First-principles data

DFT-PBEsol gives the V-Pd-Cu compound VPd$_2$Cu (space group P4/mmm) an elastic Debye temperature of 397.7 K.

DFT-HSE06 predicts that copper indium telluride (CuInTe$_2$) (space group I$\bar{4}$2d) (under biaxial strain of -0.5% in the (110) plane) has a strain normal to the (110) plane of 0.371 %.

r2SCAN+D4 gives Al$_2$B$_3$N$_5$ (space group I$\bar{4}$m2) (under an applied pressure of 8 GPa) (remark: without LO-TO splitting) a highest zone-center phonon of 1172 cm-1.

rSCAN predicts that Sr$_3$CaS$_3$O (space group P4/mmm) has a formation energy of -2.41 eV/atom.

DFT-r2SCAN predicts that GaPOS$_3$ (space group P1) (remark: doubtful) has an electron effective mass of 0.79 m_e.

DFT-r2SCAN predicts that NiGaO3 (space group P63/mmc) (-1% biaxial strain in the (11-20) plane) has a volume of 9.8 Å³/atom.

DFT-HSE06 gives Ga$_2$AsBi (space group I$\bar{4}$2d) a formation energy of -0.22 eV/atom.

DFT-r2SCAN predicts that SrMgAsH (space group P3m1) has a hole mass (harmonic mean over directions) of 0.473 m_e.

As measured, HgI (I4/mmm) has a volume of 35.39 Å³/atom (diffraction). rVV10 gives mercury iodide (HgI) (space group I4/mmm) a volume of 40.8 Å³/atom.

DFT-PBEsol gives Y3AlIn2O9 (space group Cc) a formation energy of -2.88 eV/atom.

HSE12s+SOC gives the Zr-Zn-Ga compound Zr$_2$ZnGa$_3$ (space group R$\bar{3}$m) a density of states within about 0.2 eV of the Fermi level of 0.423 states/eV per atom.

DFT-HSE06 predicts that Li4CuNCl2 (space group Immm) has a computed smallest direct gap of 2.475 eV and a hole mass (harmonic mean over directions) of 1.091 m_e.

PBEsol+SOC predicts that francium thallium gallium chloride (Fr$_2$TlGaCl$_6$) (space group Fm$\bar{3}$m) has a formation energy of -1.49 eV/atom.

DFT-HSE06 predicts that hafnium gallium nitride (Hf$_2$GaN) (space group R$\bar{3}$m) has a density of states within about 0.2 eV of the Fermi level of 0.288 states/eV per atom and a mean Fermi velocity of 6.082 10⁵ m/s.

DFT-PBEsol predicts that InGaAlBAsN$_3$ (space group P1) has a shear modulus (Hill average) of 74.91 GPa, a Young's modulus (Hill average) of 193.0 GPa, a highest zone-centre vibration of the computed cell of 820.2 cm⁻¹, an energy of mixing from InGaAlBAs4 and InGaAlBN4 in the I-4 structure of 203.6 meV/atom, a Poisson's ratio (Hill average) of 0.288 and a longitudinal speed of sound in a polycrystal of 6.698 km/s.

DFT-r2SCAN gives SrMgCd2Zn2 (space group P-3m1) a volume of 23.3 Å³/atom.